Computed values

## beta-gallium telluride
DFT (LDA) results
theoretical E_gap: 0.00 eV
experiment: GaTe (P63/mmc): smallest direct gap 1.45 eV (film, optical transmission)

## ordered Mg0.2Cd0.8O in Cm
DFT-PBE results
theoretical E_gap: 0.18 eV

## TlScSe2(11-20) surface in R-3m, 7.8 Å thick layer
DFT (LDA) results
theoretical E_gap: 1.24 eV

## NiRuHf2(110) surface in P4/mmm, 6.7 Å thick layer
WC results
theoretical E_gap: 0.00 eV

## Al3Ga2InAs6 in Cm
HSE06@PBE results
theoretical E_gap: 1.60 eV

## ordered ZrTe0.5Se1.5, two-dimensional crystal
hybrid DFT (HSE06) results
theoretical E_gap: 0.34 eV

## InTiO3 in R3c
DFT-PBEsol results
theoretical E_gap: 0.00 eV

## Sn2AuSb2(100) surface in Aea2, 13.1 Å thick layer
DFT-PBE results
theoretical E_gap: 0.00 eV

## KAgSiO3 in C2/c
PBEsol+D3 results
theoretical E_gap: 1.59 eV

## Mo3VTe4S4 in Pm
vdW-DF-cx results
theoretical E_gap: 0.00 eV

## yttrium niobate (YNbO4) in P2/c
hybrid DFT (HSE06) results
theoretical E_gap: 4.86 eV
experiment: YNbO4 (C2/c): optical gap 4.4 eV (at an unstated temperature, from Tauc plots of transmittance, on a single crystal)

## AlB5As6 in Pm
GFN1-xTB (tight binding) results
theoretical E_gap: 0.26 eV

## Zr2SrBaO6 in Cmcm
DFT-PBE results
theoretical E_gap: 3.40 eV

## cubic perovskite KMgF3 in Pm-3m
hybrid DFT (HSE06) results
theoretical E_gap: 9.13 eV

## SnSi4CGe4 in Imm2
r2SCAN+D3(BJ) results
theoretical E_gap: 0.00 eV

## ordered InSe0.5S0.5 in R3m, two-dimensional crystal, number of layers: 2
HSE06@PBE results
theoretical E_gap: 1.80 eV

## Ti5ZrN6(100) surface in C2/m, 6.4 Å thick layer
DFT-PBEsol results
theoretical E_gap: 0.00 eV

## PbSr(010) surface in Cmcm, 6.2 Å thick layer
DFT-PBE results
theoretical E_gap: 0.00 eV

## ZnHgCdMgTe4 in C2
HSE06@PBE results
theoretical E_gap: 1.40 eV

## Hf2N2O in C2/m
DFT-PBEsol results
theoretical E_gap: 1.91 eV

## LiSbSe2 in P4/nmm
PBE+D3(BJ) results
theoretical E_gap: 0.00 eV

## wurtzite AlP in P63mc
DFT-PBEsol results
theoretical E_gap: 1.83 eV
experiment: AlP (sphalerite, F-43m): band gap 2.5 eV (298 K)

## Cd2MgO3 in Cm
HSE06@PBE results
theoretical E_gap: 1.82 eV

## scandium chloride (ScCl3) in R-3, two-dimensional crystal, number of layers: 2
PBE+D3(BJ) results
theoretical E_gap: 3.81 eV

## PbCaS2 in R-3m
rSCAN results
theoretical E_gap: 2.11 eV

## L12 Au3Ni(111) surface, 9.1 Å thick layer
DFT-PBE results
theoretical E_gap: 0.00 eV

## quartz (silica) in P3221, (0001) surface, 9.1 Å thick layer
HSE06@PBE results
theoretical E_gap: 5.65 eV
experiment: bulk SiO2 (quartz, P3121): band gap 9.0 eV (approximate)

## monoclinic aluminum niobate(100) surface, 5.8 Å thick layer
DFT-PBE results
theoretical E_gap: 3.60 eV

## SnGe2Te3(010) surface in Cm, 8.6 Å thick layer
hybrid DFT (HSE06) results
theoretical E_gap: 1.15 eV

## Te8S(100) surface in C2, 14.7 Å thick layer
HSE06@PBE results
theoretical E_gap: 0.92 eV

## ZnCdSeS in I212121
PBE0@PBE results
theoretical E_gap: 2.63 eV
experiment: Cd0.5Zn0.5S0.5Se0.5 (wurtzite, P63mc): band gap 2.43 eV (film, 300 K, optical transmission)

## MgAl4 in R-3m, (10-11) surface, 7.6 Å film
DFT-PBE results
theoretical E_gap: 0.00 eV